crystal & symmetry & experiment & theory & remark & E$_f$ [eV per atom] \\
\hline
BaAuZnIn & R3m & - & PET-OMAD-S (machine-learned potential) & - & -0.41 \\
Ca2 Cl6 In1 Na1 & R3 & - & LAK & doubtful: it includes the strain energy of another functional's geometry & -2.34 \\
Cu5 Te1 Y1 & P4/mmm & - & PET-OMat-S (machine-learned potential) & - & 0.11 \\
Ag3 S2 Sb1 Se1 Te1 & P1 & - & PBEsol+D3(BJ) & doubtful: it includes the strain energy of another functional's geometry & 0.01 \\
La2Zr2O7 & C2/m & La2Zr2O7 (Fd-3m): formation enthalpy = -4102 kJ/mol (powder, 298 K, high-temperature oxide melt drop solution calorimetry) & OFR2 & doubtful: it includes the strain energy of another functional's geometry & -3.49 \\
Cl5 Cs2 I1 Sn1 & I4mm & - & HSE & - & -1.54 \\
Cu1 Pt3 Ti4 & Pmmm & - & r²SCAN & - & -0.75 \\
Mg1 Te2 Zn1 & P$\bar{3}$1m & - & r²SCAN+SOC & - & -0.58 \\
Co4 Ni1 Pt1 & P6/mmm & - & HSE & - & -0.23 \\
S3 Se1 Zn4 & R3m & - & PET-OMAD-S (machine-learned potential) & - & -0.78 \\
Be5 Hf1 & P6/mmm & - & GGA-PBEsol & - & -0.23 \\
Al3 Au2 & P$\bar{3}$m1 & - & DFT-LDA & - & -0.40 \\
B1 Ca1 N2 Na1 & I$\bar{4}$m2 & - & MS2 & doubtful: it includes the strain energy of another functional's geometry & -0.87 \\
La3Ge & Pm-3m & - & GGA-PBEsol & - & -0.43 \\
Br2 Cl1 Sc1 & C2/m & - & rVV10 & - & -2.13 \\
Se5 Te1 Ti3 & P31m & - & r²SCAN+rVV10 & - & -1.23 \\